First-principles data

compound; space group; system; experimental value; functional; remark; top zone-centre optical mode [cm-1]
TiSn₂Se₆; No. 12; -; -; r²SCAN+D3(BJ); without LO-TO splitting; 271
CdS; No. 160; +2.25% biaxial strain in the (0001) plane; CdS (F-43m): highest zone-centre phonon = 246 cm⁻¹ (film, 4.1 nm, 100 K, in situ resonant Raman); r²SCAN; without LO-TO splitting; 287
Ca₂C₃; No. 58; -; -; r²SCAN; without LO-TO splitting; 1686
WIr2Cu; I4/mmm; -; -; r²SCAN; without LO-TO splitting; 215